Computed values

[MS1] TiAu3 (Pm-3m): average DOS within approximately ±0.2 eV of the Fermi level = 0.812 states/eV per atom, Fermi velocity averaged over the Fermi surface = 3.877 10⁵ m/s, spin polarisation near the Fermi level = 41.36 %, max. atomic spin moment m_s = 1.291 μB
[revTPSS] NbTaTi2Ge2 (P-4m2): computed electronic band gap = 0.00 eV
[SevenNet-0 (machine-learned potential)] chalcopyrite-type ZGP, +1% biaxial strain in the (110) plane (remark: without LO-TO splitting): highest-frequency Γ mode without LO–TO splitting = 305 cm-1 [measured: unstrained ZnGeP2 (I-42d): highest zone-centre phonon = 399 cm⁻¹ (optical phonon spectroscopy)]
[PET-MAD-S 1.6 (machine-learned potential)] Al2GaIn2P5 (I-4m2): atomic volume = 22.4 Å³/atom
[PBEsol] TaZnF6 (P312) (remark: doubtful: a missing or small moment may come from starting with too little spin, or none): average DOS within approximately ±0.2 eV of the Fermi level = 1.139 states/eV per atom
[LDA] AlGa3As3Sb (R3m), +3.6% shear strain between [0001] and [1-100]: ΔE vs. the undeformed cell = 3.399 meV/atom, shear stress component = 1.293 GPa
[PBEsol] SnGeSi4 (P3m1), +1.6% uniaxial strain along [0001]: atomic volume = 22.8 Å³/atom
[r2SCAN] Sn3Co6Zr2Hf (Immm): average DOS within approximately ±0.4 eV of the Fermi level = 0.265 states/eV per atom, spin polarisation near the Fermi level = 48.14 %, max. atomic spin moment m_s = 1.233 μB
[LDA] WNb2S2Se4 (P3m1): ΔH_f = -0.80 eV per atom
[MACE-MPA-0 (machine-learned potential)] CsCa2InCl6 (R3): atomic volume = 31.9 Å³/atom
[PET-OMat-S (machine-learned potential)] CuRh2W (I4/mmm): B_0 = 249 GPa
[PBEsol] PbBaS2 (R-3m): atomic volume = 28.7 Å³/atom
[HSE06] Pd2Ti3 (I4/mmm): average DOS within approximately ±0.2 eV of the Fermi level = 0.759 states/eV per atom
[PBEsol] RhMo2Ta3 (P4/mmm): product of resistivity and electron mean free path in the ab plane = 10.80 10⁻¹⁶ Ω m², c-axis resistivity scaling figure of merit (ρ_0λ) = 17.95 10⁻¹⁶ Ω m², ν_H = 0.357, longitudinal sound velocity v_l (polycrystalline) = 4.954 km s⁻¹, polycrystalline shear wave velocity = 2.336 km s⁻¹, elastic-constant Debye temperature T_D = 309.8 K
[rVV10] Sn3SeS5 (R3), -1.5% uniaxial strain along [11-20]: minimum optical phonon frequency ω_min at the Γ point (imaginary modes negative) = 63.94 cm-1
[PET-OMAD-S (machine-learned potential)] Mo2TaNbC4 (Pmmm): Hill-averaged shear modulus G_H = 146.8 GPa, VRH Young's modulus = 380.0 GPa, ν_H = 0.295, longitudinal sound velocity v_l (polycrystalline) = 7.079 km s⁻¹, polycrystalline shear wave velocity = 3.819 km s⁻¹, elastic-constant Debye temperature T_D = 577.8 K
[PBEsol] NaGeAs (P6_3mc) (remark: doubtful: the gap is so narrow that the bands may be inverted): hole effective mass m_h* harmonically averaged over directions = 0.357 m₀
[HSE06] cobalt monosilicide (CoSi) (Immm), on the lattice of RuSi: average DOS within approximately ±0.2 eV of the Fermi level = 0.264 states/eV per atom, spin polarisation near the Fermi level = 20.85 %, max. atomic spin moment m_s = 1.550 μB
[HSE06] La2SSe2 (Immm): computed E_g^dir = 2.386 eV
[LDA] SnInSb (P3m1), +1.5% uniaxial strain along [0001] (remark: doubtful): ΔE vs. the undeformed cell = 0.991 meV/atom
[WC] RhPd (I41/amd): average DOS within approximately ±0.2 eV of the Fermi level = 1.736 states/eV per atom, Fermi velocity averaged over the Fermi surface = 2.988 10⁵ m/s
[PBEsol] PdNiAgIn2 (P3m1): B_0 = 116 GPa
[WC] GaZn2Ca3 (P4/mmm): atomic volume = 23.5 Å³/atom
[PET-MAD-S 1.6 (machine-learned potential)] AlSc2N3 (P-3m1): elastic constant C44 = 156.4 GPa, ν_H = 0.195, longitudinal sound velocity v_l (polycrystalline) = 10.05 km s⁻¹, polycrystalline shear wave velocity = 6.183 km s⁻¹, elastic-constant Debye temperature T_D = 934.8 K